Calculated properties

| compound | symmetry | method | average volume per atom [Å3/atom] | lab value |
|---|---|---|---|---|
| NiCoCa₂Ge₄ | No. 38 | DFT-r2SCAN | 18.2 | - |
| Ni₄Ti₃ | No. 148 | DFT-PBE | 13.2 | volume 13.03 Å³/atom (293 K, diffraction) |
| AlSbO₄ | No. 109 | r2SCAN+rVV10 | 10.2 | - |
| FeO₂H₂F | No. 5 | DFT-r2SCAN | 8.7 | - |
| tetragonal LiNH₂ | - | DFT-HSE06 | 8.0 | volume 8.13 Å³/atom (diffraction) |
| PbO₂ | No. 164 | HSE06+D3 | 14.1 | PbO2 (P42/mnm): volume 13.87 Å³/atom (diffraction) |
| CsAg3O2 | P-3m1 | DFT-r2SCAN | 25.3 | - |
| AlNb₂Hf | No. 131 | DFT-r2SCAN | 18.4 | - |